First-principles data

DFT-LDA gives Ti<sub>3</sub>NbN<sub>4</sub> (R-3m, #166) a volume of 9.4 Å3/atom. DFT (PBE) gives MoN (P6<sub>3</sub>/mmc, #194) a volume of 10.1 Å3/atom. Experimentally, MoN (P63mc) has a volume of 10.01 Å³/atom (diffraction). DFT (PBE) gives Zr2SiGe (P21/m) a volume of 18.3 Å3/atom. r2SCAN+D3(BJ) predicts that TaMoS<sub>4</sub> (C2/m, #12) has a volume of 18.7 Å3/atom. PET-MAD-S 1.6 (machine-learned potential) gives Sn<sub>3</sub>Pb<sub>3</sub>Ge<sub>6</sub>Si<sub>8</sub> (Pm, #6) a volume of 26.1 Å3/atom. MACE-MPA-0 (machine-learned potential) predicts that ordered Sn<sub>0.5</sub>Si<sub>0.5</sub> (P1, #1) (remark: doubtful) has a volume of 24.8 Å3/atom. DFT (PBEsol) gives MnCo (P4/mmm, #123) a volume of 10.1 Å3/atom. PBE+D3(BJ) predicts that ordered MoSe<sub>1.5</sub>Te<sub>0.5</sub> (Pmc2<sub>1</sub>, #26) has a volume of 20.9 Å3/atom. GFN1-xTB (tight binding) predicts that ordered Al<sub>0.25</sub>Ga<sub>0.75</sub>P (P-43m, #215) has a volume of 22.2 Å3/atom. DFT (PBEsol) gives CuTlSe2 (I-42d) a volume of 25.1 Å3/atom. Measurements on it find a volume of 24.81 Å³/atom (diffraction). GFN1-xTB (tight binding) predicts that ordered PbTe<sub>0.25</sub>Se<sub>0.75</sub> (Pm-3m, #221) has a volume of 27.2 Å3/atom. MACE-MPA-0 (machine-learned potential) predicts that InGaAl2O6 (Cm) (remark: doubtful: it relaxed to a cell whose proportions differ from the given one's by over 8%) has a volume of 11.0 Å3/atom.